NiTiSiO5 [P2_1/m] | r2SCAN+U | mean atomic volume: 11.8 Å3/atom
In2V2Te5 [P63mc] | r2SCAN+rVV10 | mean atomic volume: 28.7 Å3/atom
Sr3Sn2S7 [Pbam] | r2SCAN+rVV10 | mean atomic volume: 24.3 Å3/atom
AgIn(SeO4)2 [C2/m] | r2SCAN | mean atomic volume: 14.6 Å3/atom
2H-AlN | HSE06 | mean atomic volume: 10.4 Å3/atom [experiment: volume 10.43 Å³/atom (diffraction)]
IrTeF7 [P2/c] | r2SCAN+rVV10 | mean atomic volume: 12.7 Å3/atom
HfTa2W4 [P1] | r2SCAN | mean atomic volume: 17.5 Å3/atom
MgHgGe [Pnma] | r2SCAN+rVV10 | mean atomic volume: 20.8 Å3/atom